Experimentally, LiGe2N3 (Cmc21) has a band gap of 4.16 eV and a band gap of 3.9 eV (powder, diffuse reflectance). LiGe2N3 (Cmc21) was studied in r2SCAN meta-GGA, where its calculated least direct gap equals 3.38 eV and its calculated band gap with spin-orbit coupling equals 3.38 eV.

As measured, CdS (P63mc) has a band gap of 2.41 eV and a band gap of 2.5 eV (298 K). Within HSE06 hybrid DFT, wurtzite CdS (P63mc) is found to have a calculated least direct gap of 2.23 eV and a calculated band gap with spin-orbit coupling of 2.21 eV.

Measurements on WO3 (monoclinic, P21/c) find a band gap of 2.8 eV. WO3 (P21/c) was studied in HSE06 hybrid DFT, where its calculated least direct gap equals 3.11 eV.

Within HSE06 hybrid DFT, InGaTeO6 (P321) is found to have a calculated least direct gap of 3.63 eV.

Y2O2(O2) (P3121) was studied in B3LYP, where its calculated least direct gap equals 6.28 eV, its density equals 5.09 g/cm³ and its energy above competing phases equals 34 meV/atom.

Within r2SCAN meta-GGA, Ca4Bi2O9 (R-3c) is found to have a calculated least direct gap of 2.63 eV.

Within HSE06 hybrid DFT, Tl2Hg4Zn3Sn3O16 (P2) is found to have a calculated least direct gap of 1.31 eV and a calculated band gap with spin-orbit coupling of 1.21 eV.

Within HSE06 hybrid DFT, rhodium orthovanadate (RhVO4) (I41md) is found to have a calculated least direct gap of 1.38 eV.

La2Y2O5(O2) (P-3m1) was studied in HSE06 hybrid DFT, where its calculated least direct gap equals 4.88 eV and its calculated band gap with spin-orbit coupling equals 4.73 eV.

PbHfO4 (Pnc2) was studied in HSE06 hybrid DFT, where its calculated least direct gap equals 2.82 eV.

Al2TeO6 (P42/mnm) was studied in HSE06 hybrid DFT, where its calculated least direct gap equals 4.23 eV.

Within HSE06 hybrid DFT, Zn2MnO3 (Pmc21) is found to have a calculated least direct gap of 2.08 eV.

SrPbCdO4 (Pmc21) was studied in HSE06 hybrid DFT, where its calculated least direct gap equals 1.90 eV.

Te2SeO7 (Pmn21) was studied in r2SCAN+rVV10, where its calculated least direct gap equals 3.79 eV.

CaCo2O4 (Pnma) was studied in HSE06 hybrid DFT, where its calculated least direct gap equals 3.55 eV.

In the lab, MgGeN2 (Pna21) shows a band gap of 4.28 eV (film, optical transmittance). Within HSE06 hybrid DFT, wurtzite-derived magnesium germanium nitride is found to have a calculated least direct gap of 4.15 eV and a calculated band gap with spin-orbit coupling of 4.15 eV.

Within HSE06 hybrid DFT, Hf2ZrO3 (P-62m) is found to have a calculated least direct gap of 0.41 eV.

Within HSE06 hybrid DFT, Mg7Zn8In5N5S15 (Pmc21) is found to have a calculated least direct gap of 1.41 eV and a calculated band gap with spin-orbit coupling of 1.39 eV.

Measurements on Sn2Nb2O7 (pyrochlore, cubic, Fd-3m) find a band gap of 2.22 eV (powder, UV-vis diffuse reflectance). Sn2Nb2O7 (C2/m) was studied in HSE06 hybrid DFT, where its calculated least direct gap equals 2.74 eV and its calculated band gap with spin-orbit coupling equals 2.52 eV.

Tl2Ge2O7 (P21/c) was studied in HSEsol, where its calculated least direct gap equals 2.54 eV, its calculated band gap with spin-orbit coupling equals 2.16 eV, its density equals 7.54 g/cm³ and its energy above competing phases equals 30 meV/atom.

Within HSE06 hybrid DFT, wurtzite-derived cadmium germanium nitride is found to have a calculated least direct gap of 2.26 eV and a calculated band gap with spin-orbit coupling of 2.26 eV.

Within HSE06 hybrid DFT, Cd16O3S13 (P-4m2) is found to have a calculated least direct gap of 1.47 eV and a calculated band gap with spin-orbit coupling of 1.45 eV.

HfZrO4 (P-1) was studied in HSE06 hybrid DFT, where its calculated least direct gap equals 5.44 eV.

Ta2N3F (C2/m) was studied in r2SCAN meta-GGA, where its calculated least direct gap equals 2.30 eV.